BaBi$_2$Hf (R$\bar{3}$m), -1% biaxial strain in the (0001) plane / r²SCAN / out-of-plane strain normal to (0001) 0.889 %
VRuCuAu (Pmmm) / GGA-PBEsol / DOS within ~0.2 eV of E$_F$ 0.645 states/eV per atom / spin polarization around the Fermi energy 41.64 % / G$_{VRH}$ 82.02 GPa / Young's modulus E in the Hill approximation 218.9 GPa / largest local magnetic moment (spin contribution) 0.985 μB / VRH Poisson's ratio 0.334
Be4HgS5 (R3m) / HSE / calculated E$_g$ 2.1 eV
Al$_4$Co$_3$Pt (P4/mmm) / HSE / bulk modulus B 203 GPa
zinc carbodiimide (I$\bar{4}$2d), at 2 GPa / HSE / calculated E$_g$ 4.9 eV [experiment: ZnCN2 (I-42d) at ambient pressure: band gap 4.32 eV (indirect gap)]
Sr3LaO4 (C2/m) / r²SCAN / D$_{calc}$ 5.658 g/cm³ / mean nearest-neighbour distance 2.547 Å / length of lattice vector a 12.10 Å / unit-cell parameter b 3.638 Å / c-axis length 6.314 Å / lattice angle β of the conventional cell 100.4 °
LiRhSe$_2$ (R3m) / PET-MAD-S 1.6+D3(BJ) (machine-learned potential) / G$_{VRH}$ 13.68 GPa / Young's modulus E in the Hill approximation 38.27 GPa / single-crystal elastic constant C11 122.2 GPa / single-crystal elastic constant C12 45.71 GPa / single-crystal elastic constant C13 34.21 GPa / single-crystal elastic constant C33 101.3 GPa
FeIr7 (Fm-3m), at 20 GPa / DFT-LDA (remark: not the ground state) / largest local magnetic moment (spin contribution) 0.000 μB / spin polarization around the Fermi energy 10.62 %
In3BN2P2 (P3m1) / HSE / calculated E$_g$ 0.0 eV
AlIr$_2$TiY (I$\bar{4}$m2) / BEEF-vdW / DOS within ~0.2 eV of E$_F$ 0.755 states/eV per atom
L10 CoPt (P4/mmm), -1% uniaxial strain along [001] / revTPSS / atomic volume 13 Å^3/atom [experiment: unstrained CoPt (P4/mmm): volume 13.34 Å³/atom (diffraction)]
Bi$_2$I$_2$STe (P3m1) / r2SCAN+D3(BJ) / hole effective mass (harmonic mean over directions) 0.840 m_0
Al$_3$PdZr$_2$ (R$\bar{3}$m) / r2SCAN-L / ΔE$_f$ -0.7 eV/atom
Mg$_2$S$_4$TeZn$_3$ (R3m), -1.5% biaxial strain in the (0001) plane / r2SCAN+rVV10+SOC / strain energy E$_s$ 3.936 meV atom⁻¹ / direction-averaged in-plane stress σ$_{ip}$ (positive for tension) -1.929 GPa
tetragonal rutile tin(IV) oxide, +3% biaxial strain in the (100) plane, other dimensions held / TASK / calculated minimum direct band gap 2.035 eV [experiment: unstrained SnO2 (rutile, P42/mnm): band gap 3.6 eV (single crystal)]
BCLa$_4$Pd$_2$Zn$_2$ (I4/mmm), -2.4% uniaxial strain along [100] / r²SCAN / DOS within ~0.2 eV of E$_F$ 0.580 states/eV per atom / strain energy E$_s$ 2.269 meV atom⁻¹ / uniaxial normal stress (compression negative) -1.246 GPa
CoW (Pmma) / r²SCAN (remark: without LO-TO splitting) / highest-frequency Γ mode without LO–TO splitting 267 cm-1
stannite Cu2ZnGeSe4 (I-42m) / BEEF-vdW (remark: without LO-TO splitting) / highest-frequency Γ mode without LO–TO splitting 246 cm-1
C40 TaSi2 (P6422) / rSCAN / atomic volume 14 Å^3/atom [experiment: volume 14.47 Å³/atom (diffraction)]
CuIn$_2$LiSe$_2$Te$_2$ (Fmm2) / PBE0-1/3 / G$_{VRH}$ 18.79 GPa / Young's modulus E in the Hill approximation 49.00 GPa / highest Γ-point phonon frequency of the simulation cell 343.2 cm-1 / LiCuIn$_2$Te$_4$–LiCuIn$_2$Se$_4$ mixing energy (I$\bar{4}$2m endmembers as reference) 16.02 meV atom⁻¹ / VRH Poisson's ratio 0.304 / longitudinal wave velocity of the polycrystalline aggregate 3.562 km/s
In$_6$Rh (P4/mmm) / GGA-PBEsol (remark: without LO-TO splitting) / highest-frequency Γ mode without LO–TO splitting 171 cm-1
InGa3Al2P2As4 (P1) / GGA-PBEsol / Vickers hardness (empirical model) 6.167 GPa / longitudinal wave velocity of the polycrystalline aggregate 5.293 km/s / transverse sound velocity v$_t$ of the polycrystalline aggregate 3.007 km/s / θ$_D$ from the mean sound velocity 351.7 K
rocksalt lead monoselenide, +2.25% shear strain between [110] and [001] / evGW@r2SCAN / calculated E$_g$ 0.7 eV [experiment: unstrained PbSe (cubic, Fm-3m): band gap 0.28 eV (direct)]
AlInPSb (R3m) / WC / DOS within ~0.2 eV of E$_F$ 0.069 states/eV per atom
Ta4CoSi (I422) / HSE / atomic volume 16 Å^3/atom
CoFeMnNi (I$\bar{4}$m2) / TASK / DOS within ~0.4 eV of E$_F$ 0.614 states/eV per atom / spin polarization around the Fermi energy -59.68 % / largest local magnetic moment (spin contribution) 3.597 μB
Rb2AuI (Fm-3m) / HSE / calculated minimum direct band gap 3.332 eV
H$_4$PtSr$_2$ (I4/mmm) / SevenNet-l3i5 (machine-learned potential) / bulk modulus B 35 GPa
N$_2$TaW (P$\bar{6}$) / r2SCAN+SOC / DOS within ~0.4 eV of E$_F$ 0.426 states/eV per atom
V2S3 (R-3c) / PET-MAD-S 1.6 (machine-learned potential) (remark: without LO-TO splitting) / highest-frequency Γ mode without LO–TO splitting 435 cm-1
Ag$_3$As$_4$AuCa$_4$ (Imm2), on the lattice of Ca4Ag3AuP4 / GGA-PBEsol / softest optical mode frequency at q = 0 (negative if unstable) -56.70 cm-1
WMo3N4 (Pmm2) / GGA-PBEsol / atomic volume 10 Å^3/atom